Zn<sub>2</sub>SnGeP<sub>4</sub> (I-4), strained +3.6% in shear between [100] and [001] | hybrid DFT (HSE06) | theoretical VBM–CBM gap: 1.7 eV
Li<sub>3</sub>BrICl (Cc), +0.75% equibiaxial strain in (100) | DFT (r2SCAN) | E(ε) − E(0): 0.348 meV per atom | avg. in-plane stress (+ = tension): 0.284 GPa
MgCdSSe (R3m), -1.5% equibiaxial strain in (0001) | PBEsol+D3 | theoretical minimum vertical band gap: 1.313 eV
BaSnS<sub>3</sub> (R-3c) | r²SCANh+SOC | theoretical VBM–CBM gap: 0.8 eV
HfIrCu (Cmcm), -2.25% biaxial (010) strain at constant perpendicular cell length | SCAN+rVV10 | DOS within ~0.2 eV of E<sub>F</sub>: 0.508 states/eV per atom
MgHgTe2 (P-4m2), +0.5% biaxial strain in the (001) plane | BLYP (remark: without LO-TO splitting) | highest Γ-point phonon frequency: 238 1/cm
CaMg2S3 (Immm) | DFT (r2SCAN) | volume: 19 Å^3/atom
Ga<sub>4</sub>Al<sub>3</sub>N<sub>7</sub> (R3m) | PET-OMat-S (machine-learned potential) | C<sub>44</sub>: 128.3 GPa | Poisson's ratio (Voigt–Reuss–Hill average): 0.209 | isotropic aggregate V<sub>P</sub>: 8.412 km s⁻¹ | speed of sound (shear waves, polycrystal): 5.099 km s⁻¹ | Debye characteristic temperature from elastic data: 801.5 K
LuAlCO (P6<sub>3</sub>mc) | DFT (PBEsol) | optical birefringence (extraordinary minus ordinary): -0.415
Al4NP2As (P-4m2) | PET-OMat-S (machine-learned potential) | shear modulus (VRH average): 49.43 GPa | VRH Young's modulus: 125.7 GPa | C<sub>11</sub>: 168.9 GPa | C<sub>12</sub>: 46.66 GPa | C<sub>13</sub>: 69.90 GPa | C<sub>33</sub>: 117.3 GPa
tetragonal perovskite SrRuO<sub>3</sub> (I4/mcm), +1% [001] uniaxial strain | hybrid DFT (HSE06) | volume: 12 Å^3/atom [observed: unstrained SrRuO3 (Pnma): volume = 12.08 Å³/atom (diffraction)]
Ga<sub>5</sub>P<sub>2</sub>As<sub>2</sub>Sb (R3m), -0.5% equibiaxial strain in (10-10) | DFT (r2SCAN) | volume: 23 Å^3/atom
Ba<sub>4</sub>Zr<sub>3</sub>PbO<sub>12</sub> (Im-3m), +1.6% [111] uniaxial strain, lateral dimensions fixed | hybrid DFT (HSE06) (remark: without LO-TO splitting) | highest Γ-point phonon frequency: 752 1/cm
BaNa<sub>2</sub>Y (P4/mmm) | hybrid DFT (HSE06) (remark: doubtful: it relaxed to a cell whose proportions differ from the given one's by over 8%) | min. optical phonon freq. at Γ (imag. as negative): 43.17 1/cm
Al<sub>2</sub>Se<sub>3</sub> (I4<sub>1</sub>md) | r²SCAN+SOC | volume: 28 Å^3/atom [observed: Al2Se3 (Cc): volume = 24.63 Å³/atom (diffraction)]
Ba<sub>3</sub>V<sub>2</sub>O<sub>8</sub> (R-3m), at p = 8 GPa | AM05 | volume: 14 Å^3/atom [observed: Ba3V2O8 (R-3m) at ambient pressure: volume = 15.70 Å³/atom (diffraction)]
Ca<sub>3</sub>SnSe<sub>4</sub> (Cmmm) | DFT (r2SCAN) | lattice parameter a: 8.478 Å | lattice parameter b: 11.97 Å | c-axis length: 4.223 Å | ρ: 4.299 g/cc | average distance from each atom to its closest neighbor: 2.978 Å
Mg<sub>4</sub>RhAg (P4/mmm) | MS-B86bl | E<sub>f</sub>: -0.3 eV atom⁻¹
Pb<sub>2</sub>MgSSe<sub>2</sub> (Imm2), +0.75% [100] uniaxial strain | TM | E(ε) − E(0): 0.288 meV per atom | axial stress under uniaxial loading (tensile positive): 0.510 GPa
Pb<sub>4</sub>SSe<sub>2</sub>Te (R3m), at p = 2 GPa | SevenNet-0 (machine-learned potential) | volume: 29 Å^3/atom
RbLiCdTe<sub>2</sub> (I-4m2) | hybrid DFT (HSE06) | theoretical VBM–CBM gap: 2.2 eV
GaAsO<sub>4</sub> (I-4) | DFT (PBEsol) | E<sub>f</sub>: -1.5 eV atom⁻¹ [observed: GaAsO4 (P3121): formation enthalpy = -240.6 kcal/mol (298 K)]
Rb<sub>2</sub>KTeH (P4/mmm) | PET-MAD-S 1.6 (machine-learned potential) | volume: 33 Å^3/atom
ordered MgS<sub>0.25</sub>Se<sub>0.75</sub> (Pm-3m), +0.8% [110] uniaxial strain | BLYP | theoretical VBM–CBM gap: 1.9 eV
AlB2 (P6/mmm), +1.2% uniaxial strain along [11-20] | DFT-LDA | DOS within ~0.2 eV of E<sub>F</sub>: 0.122 states/eV per atom | E(ε) − E(0): 2.102 meV per atom | axial stress under uniaxial loading (tensile positive): 6.737 GPa
MnRh<sub>2</sub>Ga (Fm-3m), +1.5% [001] uniaxial strain | hybrid DFT (HSE06) (remark: without LO-TO splitting) | highest Γ-point phonon frequency: 245 1/cm
NaHS (P2<sub>1</sub>/m) | PET-OMat-S (machine-learned potential) | volume: 18 Å^3/atom
BaAgAl<sub>2</sub>Si (Imm2) | DFT (PBEsol) | bulk modulus B: 67 GPa
Ag<sub>3</sub>AsS<sub>4</sub> (Pmn2<sub>1</sub>) | DFT (PBEsol) | E<sub>f</sub>: -0.1 eV atom⁻¹
alpha-CO (P2<sub>1</sub>3) | HSE06+D3 (remark: doubtful: two programs disagree under rVV10) | lattice parameter a: 5.605 Å [observed: a = 5.64 Å (cubic)]
SrGa<sub>4</sub>S<sub>7</sub> (C2/c) | DFT (r2SCAN) | min. optical phonon freq. at Γ (imag. as negative): 40.14 1/cm | ε<sub>∞</sub> (isotropic average): 4.880 | directionally averaged long-wavelength refractive index: 2.209
Nb<sub>2</sub>TiMo<sub>4</sub> (R3m) | DFT (PBEsol) (remark: without LO-TO splitting) | highest Γ-point phonon frequency: 279 1/cm